[TASK] MnFe2Si (P4/mmm), spin-parallel state: net magnetization = 0.75 Bohr magnetons per atom; vs experiment: MnFe2Si (Fm-3m): saturation moment per atom 0.525 μB (magnetization)
[EV93] MgCdCo2O4 (Cmmm): net magnetization = 0.73 Bohr magnetons per atom
[PBEsol] PuFe3B2 (P6/mmm) (remark: doubtful): net magnetization = 0.48 Bohr magnetons per atom
[HSE06] HfZrTi4Mo2C6 (Pm): net magnetization = 0.25 Bohr magnetons per atom
[HISS] Cr3FeS4 (I-42m): net magnetization = 1.75 Bohr magnetons per atom
[LDA] NiCo6Al (P4/mmm): net magnetization = 1.11 Bohr magnetons per atom
[r2SCAN] Fe3O4 (Cmcm), at 5 GPa (remark: not the ground state): net magnetization = 2.00 Bohr magnetons per atom; vs experiment: Fe3O4 (magnetite) at ambient pressure: saturation moment per atom 0.586 μB (extrapolated to 0 K)
[r2SCAN] Ca2OsBiO6 (R-3), (0001) in-plane biaxial strain of -1%: net magnetization = 0.30 Bohr magnetons per atom